Computed values

| crystal | space group | theory | remark | result | experiment |
|---|---|---|---|---|---|
| huebnerite MnWO4 | - | r2SCAN+U | - | mass per unit volume 7.23 g/cm^3; decomposition energy ΔE_d (compound minus competing phases) -96 meV/atom | density 7.228 g/cm³ (huebnerite (wolframite type), 298 K, X-ray density, X-ray diffraction) |
| PrIrCuGe2 | P4/nmm | DFT-PBE | - | shear modulus μ 42 GPa; Young's modulus 112 GPa | - |
| UPdGa5 | P4/mmm | DFT-r2SCAN | - | total magnetic moment per atom 0.0 μ_B/atom | - |
| Au3Tl2Te2 | C2/m | r2SCAN+rVV10 | - | formation energy per atom -0.1 eV/atom | - |
| CoPt3O6 | Cmmm | DFT-HSE06 | - | computed band gap 1.3 eV | - |
| Ba2CoO4 | P-3m1 | r2SCAN+U | - | maximum magnetic moment on an individual atom 2.98 Bohr magnetons; saturation magnetic polarisation J_s 0.00 T; lowest energy among non-FM spin configurations, referenced to FM -15 meV per magnetic atom | Ba2CoO4 (monoclinic, P21/c): ordered moment 2.69 μB (single crystal, for Co, 5 K, single-crystal neutron diffraction) |
| Tb3NiAl5 | P-62m | DFT-r2SCAN | 4f levels left out | computed band gap 0.0 eV | - |
| NaCdPb | Pnma | DFT-r2SCAN | - | total magnetic moment per atom 0.0 μ_B/atom | - |
| CaZn2As2 | P-3m1 | DFT-PBE | - | mass per unit volume 4.99 g/cm^3; decomposition energy ΔE_d (compound minus competing phases) -79 meV/atom; cohesive energy 2.67 eV/atom | density 5.06 g/cm³ (CaAl2Si2 type, X-ray density, X-ray diffraction) |
| calcite-type GaBO3 | - | r2SCAN0 | - | formation energy per atom -2.4 eV/atom | - |
| CsAu3Tl2As2 | R-3m | DFT-HSE06 | - | computed band gap 1.0 eV | - |
| K4IrO4 | C2/m | DFT-r2SCAN | - | computed E_g (direct) 1.10 eV | - |